We ran MACE-MPA-0 (machine-learned potential) on zincblende SnC and found that its polycrystalline shear modulus in the Voigt-Reuss-Hill approximation is 48.29 GPa, its VRH-averaged elastic modulus E is 129.3 GPa, its elastic constant C11 is 166.9 GPa, its elastic constant C12 is 117.6 GPa, its elastic constant C44 is 75.56 GPa and its Voigt-Reuss-Hill Poisson ratio ν_VRH is 0.339.
When Sn3GeO8 in Immm, orthorhombic (strained +0.75% in shear between [010] and [100]) is calculated with DFT (PBE), the strain-induced change in total energy is 0.217 meV per atom and the shear stress σs is 0.779 GPa.
We ran DFT-LDA on CaCdHg6S8 in P-42m, tetragonal (remark: doubtful: the gap is so narrow that the bands may be crossed or inverted) and found that its calculated min. direct gap is 0.121 eV.
We ran MACE-MPA-0 (machine-learned potential) on ZnMnSeTe in Pm, monoclinic and found that its mean atomic volume is 22 A^3/atom.
We ran PW91 on Ti2PtNiSi4 in Pm, monoclinic (biaxially strained by +1% in the (010) plane) and found that its calculated bandgap energy is 0.0 eV.
We ran PET-OMAD-S+D3(BJ) (machine-learned potential) on WMoSe4 in P-6m2, hexagonal (biaxially strained by +2.25% in the (0001) plane) and found that its strain-induced change in total energy is 14.04 meV per atom and its avg. in-plane stress (+ = tension) is 5.140 GPa.
We ran DFT (PBEsol) on InLiO in P4/mmm, tetragonal and found that its mean atomic volume is 13 A^3/atom.
We ran r2SCAN meta-GGA on Nb2SSe3 in P-6m2, hexagonal (biaxially strained by +1.5% in the (0001) plane) and found that its calculated bandgap energy is 0.0 eV.
We ran LAK on rutile NiF2 (biaxially strained by -1.2% in the (001) plane) and found that its magnetization M is 0.0 μB/atom.
When InGa2Al2P5 in R3m is calculated with DFT (PBEsol), the crystal density is 3.617 g/cc, the average nearest-neighbour interatomic distance is 2.374 Å, the a-axis lattice constant is 3.914 Å, the c is 48.08 Å and the ⟨d⟩ from the P site to its 4 NNs is 2.400 Å.
When cubic ZrN is calculated with DFT-LDA, the mean atomic volume is 11 A^3/atom. As measured, it has a volume of 11.99 Å³/atom (diffraction).
When cubic CaSnO3 is calculated with HSE06@PBE, the calculated min. direct gap is 4.519 eV.